Task: estimate the SOGGA result for YZrAl4 (#216).
Answer: bulk modulus K 103 GPa

Task: estimate the HSE06 result for AgBiF4 (#141) (+2.4% biaxial strain parallel to (001)).
Answer: wavenumber of the lowest-lying optical phonon at the Brillouin zone centre (negative if imaginary) -70.83 cm-1

Task: estimate the r2SCAN+D3(BJ) result for CaMg2In2N4 (#8) (remark: doubtful).
Answer: mean electronic dielectric constant ε_∞ 6.761 and directionally averaged long-wavelength refractive index 2.600

Q: What does PBEsol give for hafnium germanate (#65) (remark: without LO-TO splitting)?
A: The ω_max(Γ) is 800 cm-1.

Q: What does rVV10 give for InSbS4 (#10)?
A: The modulus of rigidity (Hill average) is 19.11 GPa, the VRH Young's modulus is 48.82 GPa and the VRH Poisson's ratio is 0.277.

Q: What does HSE12s give for CaPdF6 (#225) (remark: doubtful)?
A: The CBM effective mass is 1.61 m_e.

Q: What does HSE06 give for Ta5Zn (#189) (remark: without LO-TO splitting)?
A: The ω_max(Γ) is 186 cm-1.

Q: What does HSE06 give for ScInY2N4 (#12)?
A: The formation energy per atom is -1.34 eV per atom.

Q: What does LAK give for Mo6GaSb (Pm-3)?
A: The volume per atom is 16.4 Å^3/atom.

Q: What does LDA give for K3H2Br (P-3m1)?
A: The formation energy per atom is -0.96 eV per atom.

Q: What does PBEsol give for zinc titanium nitride (#122)?
A: The refractive index difference n_e − n_o is 0.095.

Task: estimate the GFN1-xTB (tight binding) result for Pt (Fm-3m) (+0.5% biaxial strain in the (110) plane).
Answer: volume per atom 17.2 Å^3/atom
When unstrained Pt (Fm-3m) is measured, the volume is 15.09 Å³/atom (diffraction).

Q: What does r2SCAN+SOC give for V2PtGa (#123)?
A: The volume per atom is 13.9 Å^3/atom.

Q: What does rev-vdW-DF2 give for stannite-type copper zinc germanium sulfide (remark: without LO-TO splitting)?
A: The ω_max(Γ) is 345 cm-1.

Task: estimate the LDA result for CaPbCdO2ICl (#8) (remark: doubtful: it includes the strain energy of another functional's geometry).
Answer: enthalpy of mixing ΔH_mix from the Cm end members CaPbCdO2Cl2 and CaPbCdO2I2 -0.306 meV per atom

Task: estimate the DD-r2SCANH result for AlGeO3 (#162) (at 2.5 GPa).
Answer: calculated E_g (direct) 6.681 eV

Q: What does PBEsol give for ordered Cd0.75Zn0.25Pt (#139)?
A: The bulk modulus K is 176 GPa.

Q: What does PBEsol give for sodium hexachlorozirconate (#87) (remark: doubtful)?
A: The CBM effective mass is 2.08 m_e.

Task: estimate the r2SCAN+D3(BJ) result for TaReS2Se2 (P3m1) (remark: without LO-TO splitting).
Answer: ω_max(Γ) 388 cm-1

Task: estimate the r2SCAN result for ZrTiGe2O8 (#71).
Answer: modulus of rigidity (Hill average) 120.5 GPa, VRH Young's modulus 308.0 GPa, VRH Poisson's ratio 0.278, longitudinal acoustic velocity (polycrystalline average) 8.514 km/s and aggregate shear-wave velocity V_S 4.719 km/s

Q: What does r2SCAN give for NaCl-type lanthanum monoxide (+3% biaxial strain parallel to (001))?
A: The volume per atom is 17.8 Å^3/atom.

Task: estimate the PBEsol result for In6PAs4Sb (#156).
Answer: formation energy per atom -0.15 eV per atom

Q: What does r2SCAN give for Ga3P2As (#119) (-3% biaxial strain parallel to (001))?
A: The calculated E_g (direct) is 1.925 eV.

Q: What does PBEsol give for Y2CuAgSn (Amm2)?
A: The wavenumber of the lowest-lying optical phonon at the Brillouin zone centre (negative if imaginary) is 72.49 cm-1.

Q: What does HSE06 give for Cu2SiS3 (#36)?
A: The formation energy per atom is -0.58 eV per atom.

Task: estimate the HSE06 result for ordered Zr0.25Ti0.75N (#47).
Answer: calculated band-gap energy 0.00 eV

Q: What does HSE06 give for ordered ZnSe0.5Te0.5 (#166)?
A: The calculated band-gap energy is 0.00 eV.
Measurements on ZnSe0.5Te0.5 (alloy, F-43m) find a band gap of 2.12 eV.

Q: What does HSE06 give for wurtzite SiGe (P63mc) (+3.6% shear strain between [11-20] and [0001])?
A: The calculated E_g (direct) is 1.000 eV, the E_strain is 4.399 meV per atom and the σ_shear is 1.831 GPa.

Task: estimate the r2SCAN result for Ti2Rh2Co3Ni (Fmmm) (+1.2% uniaxial strain along [001]).
Answer: a-axis length 7.184 angstrom, unit-cell edge length b 7.293 angstrom, lattice constant c 7.451 angstrom, ρ 9.137 g/cm³, ⟨d_NN⟩ 2.559 angstrom and minimum first-shell distance around Co 2.559 angstrom

Task: estimate the BEEF-vdW result for TaTi2S5Se (#156) (remark: doubtful: it relaxed to a cell whose proportions differ from the given one's by over 8%).
Answer: volume per atom 21.6 Å^3/atom

Q: What does PET-MAD-S 1.6 (machine-learned potential) give for RbLi2SbBr6 (R-3) (+0.8% biaxial strain in the (0001) plane) (remark: without LO-TO splitting)?
A: The ω_max(Γ) is 247 cm-1.

Task: estimate the CHGNet 0.3.0 (machine-learned potential) result for ordered PbSe0.5Te0.5 (#166) (-1.5% biaxial strain parallel to (0001)).
Answer: E_strain 0.780 meV per atom and mean in-plane stress (negative in compression) -0.262 GPa